{"compound": "nickel bromide (NiBr₂)", "space_group": "No. 166", "method": "r2SCAN+U+rVV10", "mean atomic volume [Å^3/atom]": 23.7, "experiment": "volume 24.21 Å³/atom (diffraction)"}